DFT results

ScInS3 (I41/amd, No. 141) by DFT (r2SCAN) -> volume 23.4 Å³/atom
Ca2Ni16Ga (R3m, No. 160) by DFT (r2SCAN) -> volume 12.5 Å³/atom
PbSn3Te4 (Pm-3m, No. 221) by r²SCAN+rVV10 -> volume 32.4 Å³/atom
FePd2 (P-3m1, No. 164) by DFT (r2SCAN) -> volume 14.2 Å³/atom
SrMg2Pd (Cmcm, No. 63) by DFT (r2SCAN) -> volume 25.3 Å³/atom
LuAsO4 (I41/amd) by hybrid DFT (HSE06) -> volume 12.7 Å³/atom; vs experiment: volume = 12.53 Å³/atom (diffraction)
SmBi2O4Br (P4/mmm, No. 123) by r²SCAN+D4 -> volume 17.6 Å³/atom; vs experiment: volume = 17.56 Å³/atom (diffraction)
RuNbO4 (Cmmm, No. 65) by r²SCAN+rVV10 -> volume 11.2 Å³/atom